Calculated properties

V$_2$O$_5$ (C2/m, monoclinic) by r²SCAN+rVV10 => volume 13.0 Å³/atom; vs experiment: V2O5 (Pmmn): volume 12.80 Å³/atom (292 K, diffraction)
LaCuMgS$_3$ (Cmcm, orthorhombic) by r2SCAN => electronic permittivity by r2SCAN 7.40
BiWSe$_3$ (P2$_1$, monoclinic) by PBE => formation energy -0.36 eV/atom
Ca$_5$Ge$_3$ (I4/mcm, tetragonal) by r2SCAN => density 3.17 g/cm³, energy above competing phases 1 meV/atom, cohesive energy 3.49 eV/atom, states at Fermi level 0.21 per eV per atom; vs experiment: density 3.16 g/cm³ (Cr5B3 type, single crystal, X-ray density)
AgBiS$_2$ (I4$_1$/amd, tetragonal) by r2SCAN => formation energy -0.28 eV/atom; vs experiment: AgBiS2 (phase not stated): formation enthalpy -118.6 kJ/mol (298 K, EMF)
NdRu2Si2 (I4/mmm) by PBE => density 7.66 g/cm³, energy above competing phases -149 meV/atom, states at Fermi level 0.47 per eV per atom
Ti$_5$Sn$_4$ (P6$_3$/mcm, hexagonal) by r2SCAN => formation energy -0.38 eV/atom
NbS$_2$Br$_2$ (C2/m, monoclinic) by r²SCAN+rVV10 => exfoliation energy 14.4 meV/Å², depth of a free layer's highest filled level below the vacuum's 5.89 eV, net moment of a free layer 0 μB per nm², calculated excess of a free layer's least direct gap over its band gap 0.02 eV, calculated excess of a free layer's band gap over the crystal's 0.26 eV
KSr2ScSe4 (P2/c) by r2SCAN => net magnetic moment 0.00 μB/atom
YAl$_2$Ge (P4/mmm, tetragonal) by r2SCAN => shear modulus 45 GPa, Young's modulus 113 GPa
Zr$_2$MoO$_4$(PO$_4$)$_2$ (Pbcn, orthorhombic) by r²SCAN+U => volume 15.8 Å³/atom
Li9Fe5O14 (P-1), double counting: fixed, kelvin: 600 by PBEsol+DMFT at 600 K with a fixed double counting, paramagnetic => paramagnet's gap by DMFT 0.0 eV, paramagnet's largest lasting local moment along one axis by DMFT 3.8 μB, largest instantaneous local moment along one axis by DMFT 3.94 μB
Sr2SiS4 (Ama2) by an optimally tuned hybrid with spin-orbit coupling => calculated band gap 5.34 eV; vs experiment: Sr2SiS4 (P21/m): optical gap 4.35 eV (roughly, the onset of absorption, at an unstated temperature, by diffuse reflectance, on a powder)
Sr$_2$NbMoO$_6$ (P6$_3$/mmc, hexagonal) by r²SCAN+rVV10 => volume 13.1 Å³/atom
MgMn$_3$Te$_4$ (Pmma, orthorhombic) by r²SCAN+rVV10 => calculated least direct gap 1.12 eV
MgHf$_3$Os$_2$Cu (I4mm, tetragonal) by r2SCAN => net magnetic moment 0.00 μB/atom
Ba$_2$HgWO$_6$ (R-3, rhombohedral) by DD-r²SCANH with spin-orbit coupling => excess of the least direct gap over the band gap by DD-r2SCANH 0.62 eV
Cr$_4$ZnSb$_4$Te (P3m1, trigonal) by r2SCAN => formation energy -0.20 eV/atom
Tl$_3$Sb$_2$O$_4$F (Cm, monoclinic) by HSE06 => calculated least direct gap 2.85 eV
ScTe (Cmcm) by PBE => net magnetic moment 0.00 μB/atom
LiBa$_2$AgP$_2$ (P-6m2, hexagonal) by HSE06 => calculated band gap 1.13 eV
LuIr$_2$B (P6$_2$22, hexagonal) by PBE => formation energy -0.67 eV/atom
YbPt$_3$ (Pm-3m, cubic) by PBE => largest atomic moment 0.51 μB, magnetisation 0.11 T, size of the spin polarisation at Fermi level 65 %, lead of parallel spins over the best other order 3 meV per magnetic atom
LaThAl2 (Amm2) by r2SCAN => largest atomic moment 0.21 μB, magnetisation 0.12 T, size of the spin polarisation at Fermi level 38 %, lead of parallel spins over the best other order 5 meV per magnetic atom
Hf$_2$Ir$_2$Sn (P4/mbm, tetragonal) by PBE => net magnetic moment 0.00 μB/atom
KOH·3H$_2$O (Cmm2, orthorhombic) by r²SCAN+rVV10 => formation energy -1.17 eV/atom
SrCu$_3$ (P-62m, hexagonal) by r2SCAN => density 5.54 g/cm³, energy above competing phases 88 meV/atom, cohesive energy 3.34 eV/atom, states at Fermi level 0.50 per eV per atom
MnSe (P6422) by r2SCAN => calculated least direct gap 1.57 eV; vs experiment: MnSe (F-43m): band gap 3.4 eV (film)
RbSrPaO$_4$ (I4mm, tetragonal) by r2SCAN => net magnetic moment 0.00 μB/atom
Be(OH)$_2$ (P2$_1$2$_1$2$_1$, orthorhombic) by r2SCAN => calculated least direct gap 6.21 eV
NaLuOsH6 (F-43m) by r2SCAN => density 7.88 g/cm³, energy above competing phases -106 meV/atom, cohesive energy 3.62 eV/atom
KVO$_3$ (R-3, rhombohedral) by r²SCAN+U => net magnetic moment 0.00 μB/atom